{"formula": "monoclinic Zn₂Cd₂STe₃", "sg": "C2", "xc": "r2SCAN", "static dielectric constant ε_0": 10.7}
{"formula": "Ga3B2Sb5", "sg": "Imm2", "xc": "PET-MAD-S 1.6+D3(BJ) (machine-learned potential)", "mean κ_lat (T = 300 K) [W/(m K)]": 33.31, "average κ_L at 300 K (isotopically pure) [W/(m K)]": 34.14}
{"formula": "tetragonal Ba₂Ag₂SeTeF₂", "sg": "P4mm", "case": "+3% isotropic strain within the (100) plane", "xc": "r2SCAN+D3(BJ)-ATM", "energy relative to the unstrained structure [meV atom⁻¹]": 11.61, "mean in-plane stress σ_∥ (positive = tensile) [GPa]": 2.549}
{"formula": "chalcopyrite CuInS₂", "case": "+1% isotropic strain within the (001) plane", "xc": "r2SCAN", "energy relative to the unstrained structure [meV atom⁻¹]": 0.938, "mean in-plane stress σ_∥ (positive = tensile) [GPa]": 0.707}
{"formula": "tetragonal MnFeGa", "sg": "I4mm", "xc": "PBEsol", "net magnetization [μB/atom]": 1.31}
{"formula": "Ga4GeO4", "sg": "I-4", "xc": "PBEsol", "remark": "without LO-TO splitting", "top zone-centre optical mode [cm-1]": 535}
{"formula": "orthorhombic Zn₅S₂Se₂Te", "sg": "Imm2", "xc": "PBEsol", "average volume per atom [Å3/atom]": 22.1}
{"formula": "orthorhombic Sr₂GeO₄", "sg": "Fddd", "xc": "HSE06", "enthalpy of formation [eV/atom]": -2.57}
{"formula": "KIrS2", "sg": "R3m", "xc": "PBEsol+SOC", "average volume per atom [Å3/atom]": 19.8}
{"formula": "YScP2", "sg": "R-3m", "xc": "PBEsol", "remark": "without LO-TO splitting", "top zone-centre optical mode [cm-1]": 321}
{"formula": "tetragonal Cu₃Al", "sg": "I4/mmm", "xc": "PBEsol", "average volume per atom [Å3/atom]": 12.0}
{"formula": "La2Ge2Se", "sg": "R-3m", "xc": "r2SCAN", "average volume per atom [Å3/atom]": 26.1}
{"formula": "cubic Pd₂In", "sg": "Fd3̄m", "case": "in the Ni₂In lattice", "xc": "r2SCAN", "electronic DOS in a window of about ±0.2 eV centered on the Fermi energy [states/eV per atom]": 0.564}
{"formula": "tetragonal In₃Zn₂Sn", "sg": "P4/mmm", "xc": "SOGGA", "remark": "without LO-TO splitting", "top zone-centre optical mode [cm-1]": 131}
{"formula": "trigonal TlHgInCl₆", "sg": "P312", "xc": "HSE06", "calculated band-gap energy [eV]": 3.76}
{"formula": "triclinic CuC₂NH₂Br", "sg": "P1̄", "experiment": "volume = 13.89 Å³/atom (120 K, diffraction)", "xc": "r2SCAN+D3(BJ)", "average volume per atom [Å3/atom]": 13.3}